Crystal & Symmetry & Method & Theoretical band gap [eV] & experiment \\
\hline
Th2SnPo & Fd-3m & r²SCAN & 0.00 & - \\
rhombohedral CsPbF$_{3}$ & - & HSE & 4.77 & - \\
copper gold chloride (CuAuCl$_{4}$) & C2/c & r2SCAN+D4 & 0.20 & - \\
NOF & Pnma & HSE & 4.95 & - \\
beta-SnS & Cmcm & HSE & 0.56 & SnS (orthorhombic (GeS-type, Pnma)): band gap = 1.16 eV (single crystal, 20 K, x-polarised optical absorption) \\
NaLaGeSe$_{4}$ & P2$_{1}$ & HSE & 2.48 & - \\
barium zirconium tin oxide (BaZr$_{2}$SnO$_{6}$) & R3m & HSE & 3.94 & - \\
calcium yttrium telluride (CaY$_{2}$Te$_{3}$) & Immm & r2SCAN+rVV10 & 0.00 & - \\
BaAgBi$_{3}$ intermetallic & I4mm & r²SCAN & 0.00 & - \\
barium gold titanium sulfide (BaAu$_{2}$TiS$_{4}$) & I222 & r²SCAN & 0.95 & - \\
LiSrLaCl6 & P3 & HSE & 6.07 & - \\
Li4SrN2 & I41/amd & HSE & 1.83 & - \\
sodium indium oxide (NaInO$_{2}$) & R$\bar{3}$m & r²SCAN & 2.64 & band gap = 3.9 eV (rhombohedral delafossite, powder, diffuse reflectance spectroscopy) \\
CaB$_{3}$C$_{4}$N & Pmm2 & HSE & 1.63 & - \\
protactinium iron silicide (PaFe$_{2}$Si$_{2}$) & I4/mmm & GGA-PBE & 0.00 & - \\
RbMnS2 & C2/c & HSE & 1.31 & - \\
cesium thallium indium fluoride (Cs$_{2}$TlInF$_{6}$) & Fm$\bar{3}$m & HSE & 5.49 & - \\
Sr3WO4F4 & P-43m & an optimally tuned hybrid with spin-orbit coupling & 8.46 & - \\
magnesium copper aluminum antimonide (MgCuAl$_{3}$Sb$_{4}$) & P$\bar{4}$3m & HSE & 0.39 & - \\
SiSeS & I4122 & DD-r2SCANH with spin-orbit coupling & 3.38 & - \\
Na$_{2}$SiP$_{2}$ & Ibam & HSE & 1.58 & - \\
PbGeSe2 & R3m & r2SCAN+rVV10 & 0.51 & - \\
cesium lithium zirconium sulfide (CsLiZrS$_{3}$) & Cmcm & HSE & 2.20 & - \\
platinum tin fluoride (PtSnF$_{6}$) & R$\bar{3}$ & G0W0 with spin-orbit coupling & 3.62 & - \\
sodium calcium arsenide (NaCaAs) & Pnma & DD-r2SCANH with spin-orbit coupling & 2.35 & - \\
Cs$_{2}$Cd$_{2}$IBr$_{5}$ & I422 & r2SCAN+rVV10 & 1.29 & - \\
iron nickel phosphide (FeNiP$_{4}$) & Pc & r²SCAN & 0.63 & - \\
LaCuSn$_{2}$ intermetallic & Cmcm & r²SCAN & 0.00 & - \\
AgScSe2 & R-3m & HSE & 1.88 & - \\
HgF$_{2}$·2H$_{2}$O & C2/m & HSE & 4.33 & - \\
calcium thorium arsenide (CaThAs$_{2}$) & R$\bar{3}$m & HSE & 0.67 & - \\
nickel hafnium sulfide (NiHfS$_{2}$) & R3m & HSE & 0.22 & - \\